Simulation summary

r2SCAN+rVV10 run on VGa₃O₇ in R3m, +2% equibiaxial strain in (112̄0) finished: average volume per atom = 12.0 Å³ per atom
HSE06 run on ordered CGe₀.₆Si₀.₄ in R3m finished: average volume per atom = 11.3 Å³ per atom
B3PW91 run on CuCd2AlS4 in I-4 finished: average volume per atom = 22.0 Å³ per atom
HSE06 run on MgCd5S2Te4 in P3m1 finished: average volume per atom = 31.5 Å³ per atom
TM run on Al₂AgB₆ in P6/mmm finished: average volume per atom = 9.0 Å³ per atom
PET-OMat-S (machine-learned potential) run on Al₃PSb₂ in I4̄m2, P = 3 GPa finished: average volume per atom = 25.5 Å³ per atom
LDA run on NiZnSc₄Mg₄ in Cmmm finished: average volume per atom = 19.3 Å³ per atom
HSE06 run on B2 CuPd in Pm3̄m, P = 12 GPa finished: average volume per atom = 12.6 Å³ per atom [lab value: CuPd (Pm-3m) at ambient pressure: volume 13.34 Å³/atom (diffraction)]
SevenNet-0 (machine-learned potential) run on GaZnMn in P4/nmm finished: average volume per atom = 15.3 Å³ per atom
MACE-MPA-0 (machine-learned potential) run on Ni₂BaSi in R3̄m finished: average volume per atom = 20.3 Å³ per atom
r2SCAN run on ZnNaAs in P4/nmm finished: average volume per atom = 20.1 Å³ per atom
r2SCAN run on Ag₂Au₃ in C2/m finished: average volume per atom = 17.4 Å³ per atom
HSEsol run on B5N2PAs2 in R3m finished: average volume per atom = 9.9 Å³ per atom
MACE-MPA-0 (machine-learned potential) run on Fe₂AsPTe₂ in P1̄ finished: average volume per atom = 17.1 Å³ per atom
SCAN+rVV10 run on FeSi in R3̄m finished: average volume per atom = 10.0 Å³ per atom
PET-OMat-S (machine-learned potential) run on Ga₄HgZnAg₂Sm₂ in C222 finished: average volume per atom = 20.5 Å³ per atom
r2SCAN run on CuAuV₂ in P4/mmm finished: average volume per atom = 13.8 Å³ per atom
HSE06 run on In₂Al₂ZnCdO₈ in Cm finished: average volume per atom = 11.7 Å³ per atom
PET-MAD-S 1.6 (machine-learned potential) run on AlBNP in P3m1, -3% uniaxial strain along [1-100] finished: average volume per atom = 11.2 Å³ per atom
PBEsol run on Sn₃As₄ in P4̄3m finished: average volume per atom = 27.0 Å³ per atom
BEEF-vdW run on A15 Cr₃Si finished: average volume per atom = 11.5 Å³ per atom [lab value: volume 11.81 Å³/atom (diffraction)]
PET-OMat-S (machine-learned potential) run on Al₂GaInN₄ in I4̄2m, +2.4% equibiaxial strain in (001) finished: average volume per atom = 12.4 Å³ per atom
AM05 run on ZnAgAuPt in P4mm finished: average volume per atom = 15.4 Å³ per atom
N12 run on Ga₂CdHf in C2/m finished: average volume per atom = 17.6 Å³ per atom